Simulation summary

| Compound | Space group | Method | Shear modulus [GPa] | Young's modulus [GPa] | measured |
|---|---|---|---|---|---|
| PdZn5 | P-62m | r²SCAN | 46 | 122 | - |
| C40 NbSi2 | P6222 | GGA-PBEsol | 149 | 354 | shear modulus = 153.2 GPa (single crystal, resonant ultrasound spectroscopy), Young's modulus = 362.8 GPa |